DFT results

CoNiSi2(110) slab (space group Pmm2), 8.6 Å thin film; LDA; work function Φ 5.0 eV
Ti2HfCN2 (space group Imm2); PET-MAD-S 1.6 (machine-learned potential); min. optical phonon freq. at Γ (imag. as negative) 165.5 cm-1
Hf2SnS6, neutral V(Hf) center in a sheet, 27-atom supercell; PBEsol (remark: doubtful); ionization potential (IP) 6.4 eV
ordered Sc0.8In0.2N (space group I4/m), neutral V(N) center (next to 1 In and 5 Sc), 30-atom cell, chemical potentials of the pure elements; PBEsol; E_f 3.0 eV
rhombohedral bismuth(11-20) slab (space group R-3m), 6.9 Å thin film; PBE; surface energy per unit area 0.4 J/m² [experiment: Bi (phase not stated): mean surface energy = 0.55 J/m² (523 K)]
InSb (indium antimonide) (space group Pa-3), (001) slab, 7.9 Å thin film; PBEsol; conduction band minimum below the vacuum level 4.0 eV [experiment: InSb (zincblende, F-43m): electron affinity = 4.59 eV (298 K)]
hexagonal La2O3 (space group P-3m1), (0001) surface, 18.5 Å film; PBE; surface energy per unit area 0.6 J/m²
LiCaMg2(110) slab (space group P4/mmm), 7.7 Å thin film; PET-MAD-S 1.6 (machine-learned potential); surface energy per unit area 0.6 J/m²
HgGeBrCl5, atomically thin sheet; LDA (remark: doubtful); ionization potential (IP) 7.3 eV
anti-rutile dititanium nitride(001) slab, 4.5 Å thin film; rVV10; work function Φ 3.8 eV
ordered Sc0.5Al0.5N(11-20) slab (space group P3m1), 6.7 Å thin film; WC; ionization potential (IP) 4.4 eV
InAlSbBi (space group R3m), neutral Al(Sb) center, 28-atom supercell; r2SCAN; calculated occupied-unoccupied gap 0.000 eV
TiMoCo (space group Ima2), (010) surface, 5.8 Å film; r2SCAN (remark: doubtful: it includes the strain energy of another functional's geometry); surface energy per unit area 2.9 J/m²
HfSTe (space group P3m1), atomically thin sheet, layer count 3; rev-vdW-DF2; density of states N(E) averaged over approximately E_F ± 0.2 eV 0.132 states/eV per atom
In2CO (space group R3m); SevenNet-l3i5 (machine-learned potential); E_form -0.2 eV/atom
W3MoSe4Te4 (space group Cm), Sb(Te) center (site 1 of 4), x_Sb = 12.5%; PBE+D3(BJ); unit-cell parameter a 27.34 Å; b 3.371 Å; length of lattice vector c 5.846 Å; average bond length at the dopant site (3 nearest neighbors) 2.773 Å; per-atom volume change ΔV/V_0 -0.651 %
Cd2PCl (space group P3m1), (11-20) surface, 8.6 Å film; PET-MAD-S 1.6+D3(BJ) (machine-learned potential); surface energy per unit area 0.4 J/m²
cubic Laves phase LaNi2, Pt(Ni) center, 1/16 substitution; rev-vdW-DF2 (remark: doubtful: it includes the strain energy of another functional's geometry); ΔE_sub -1.3 eV
ordered SrTe0.75Se0.25 (space group Pm-3m); PBEsol; mass density 4.857 g/cc; average distance from each atom to its closest neighbor 3.262 Å; unit-cell parameter a 6.524 Å; Te–neighbour distance averaged over the 6 closest atoms 3.262 Å; Se–neighbour distance averaged over the 6 closest atoms 3.262 Å
L10 CoPt(110) slab, 9.4 Å thin film; PBEsol; average distance from each atom to its closest neighbor 2.570 Å; separation of the film's two opposite outermost atomic planes 7.488 Å; minimum atomic pair distance r_min 2.551 Å
Ge3Si (space group P3m1), Al substituting for Si, 1 in 9; PBEsol; calculated occupied-unoccupied gap 0.000 eV
In3Sn (space group Cmmm); revPBE+D3 (remark: doubtful: it includes the strain energy of another functional's geometry); E_form 0.0 eV/atom
TiWRh2 (space group P4/mmm), Mo substituting for W, 25% Mo; PBEsol; density of states N(E) averaged over approximately E_F ± 0.4 eV 0.864 states/eV per atom
HgZn7Se8 (space group Pm); SevenNet-l3i5 (machine-learned potential); E_form -0.6 eV/atom
ordered Sn0.5Si0.5O2(010) slab (space group Cmmm), 9.7 Å thin film; HSE06@PBE; conduction band minimum below the vacuum level 5.3 eV
body-centered tetragonal indium(100) slab, 10.1 Å thin film; r2SCAN; work function Φ 3.9 eV [experiment: In (I4/mmm): work function = 4.12 eV]
MnBi2Se2Te2 (space group R-3m); SevenNet-l3i5+D3(BJ) (machine-learned potential); Hill-averaged shear modulus G_H 17.70 GPa; Hill-averaged Young's modulus 46.22 GPa; elastic tensor component C11 69.07 GPa; elastic tensor component C12 33.67 GPa; elastic tensor component C13 28.53 GPa; elastic tensor component C33 46.68 GPa
NaMgAs (space group P4/nmm), Ge(As) center, 1/8 substitution; PBE; ΔE_sub 1.8 eV
Sc2AlInN4(010) slab (space group Cm), 7.8 Å thin film; PBEsol; surface energy per unit area 2.4 J/m²
NbSF2 (space group P4/mmm); RPBE; density of states N(E) averaged over approximately E_F ± 0.4 eV 0.455 states/eV per atom
ordered Cd0.5Hg0.5Se(11-20) slab (space group P3m1), 4.3 Å thin film; PBEsol; average distance from each atom to its closest neighbor 2.556 Å; separation of the film's two opposite outermost atomic planes 2.624 Å; minimum atomic pair distance r_min 2.553 Å
HgZnSSe (space group Pmm2), Cl(Se) center, 1/8 substitution; PBEsol; calculated occupied-unoccupied gap 0.000 eV